{"formula": "Zn2TeS", "sg": "I-42d", "xc": "DFT-r2SCAN", "volume [Å³/atom]": 23.7}
{"formula": "HfSnO4", "sg": "Pmma", "xc": "DFT-r2SCAN", "net moment [μB/atom]": 0.00}
{"formula": "LiZn6Mo16TcO56", "sg": "P1", "case": "(010)-oriented surface", "xc": "DFT-r2SCAN", "surface energy [J/m2]": 0.20}
{"formula": "Ti6Sn3C4", "sg": "P-6m2", "xc": "DFT-r2SCAN", "energy above competing phases [meV/atom]": 31, "states at Fermi level [per eV per atom]": 0.27}
{"formula": "Sc5ZrN4", "sg": "F222", "case": "(013)-oriented surface", "xc": "r2SCAN+rVV10", "work function [eV]": 2.84}
{"formula": "KBa7Sb3Te3", "sg": "R3", "xc": "r2SCAN+rVV10", "bulk modulus [GPa]": 29}
{"formula": "Na4Mg4RhBi3", "sg": "C2/m", "xc": "DFT-r2SCAN", "shear modulus [GPa]": 15, "Young's modulus [GPa]": 38}
{"formula": "Ta2V3S8", "sg": "C2/m", "case": "(31-2) surface", "xc": "DFT-r2SCAN", "surface energy [J/m2]": 0.66}
{"formula": "SrMg2Se3", "sg": "P-3m1", "case": "(10-11)-oriented surface", "xc": "r2SCAN+rVV10", "surface energy [J/m2]": 0.60}
{"formula": "LiBaCu", "sg": "P4/nmm", "xc": "DFT-r2SCAN", "energy of formation [eV/atom]": 0.06}
{"formula": "KNa3", "sg": "P6_3/mmc", "case": "(0001)-oriented surface", "xc": "DFT-r2SCAN", "surface energy [J/m2]": 0.18}
{"formula": "KZr2Ir2Pt2AlAs2", "sg": "R-3m", "case": "helium interstitial", "xc": "DFT-r2SCAN", "remark": "in a cell of 30 atoms", "binding energy of one added He atom [eV]": -0.54, "volume that one added He atom takes up [Å³]": 8.7}
{"formula": "GdIn7Se19S", "sg": "P2_1", "case": "(20-1)-oriented surface", "xc": "r2SCAN+rVV10", "ionization energy [eV]": 5.58}
{"formula": "MoTe2", "sg": "P63/mmc", "case": "(0001) surface, against: TiO2", "xc": "r2SCAN+rVV10", "semilocal ionisation energy [eV]": 4.78, "semilocal electron affinity [eV]": 3.99, "measured": "ionisation energy 4.9 eV ((0001) face, photoemission); MoTe2 (P63/mmc): electron affinity 4.14 eV (film, 5.6 nm, UPS valence edge combined with the Tauc gap)"}
{"formula": "Mg6TiO8", "sg": "C2/m", "xc": "DFT-HSE06", "calculated band gap [eV]": 4.44}
{"formula": "CsBaSrLaMg4Be4Al8N16", "sg": "I-4", "xc": "DFT-r2SCAN", "shear modulus [GPa]": 92.1, "Young's modulus [GPa]": 228}